{"compound": "TiF3", "space_group": "Pm-3m", "method": "optB88-vdW", "volume [Å³/atom]": 15, "expt.": "TiF3 (R-3c): volume = 14.53 Å³/atom (diffraction)"}
{"compound": "Fr2K3Cl5", "space_group": "C2/m", "method": "r2SCAN", "formation energy [eV/atom]": -2.2}
{"compound": "WNb", "space_group": "Fd-3m", "method": "r2SCAN", "formation energy [eV/atom]": -0.1}
{"compound": "LaRhPb3", "space_group": "I4mm", "method": "HSE06", "volume [Å³/atom]": 27}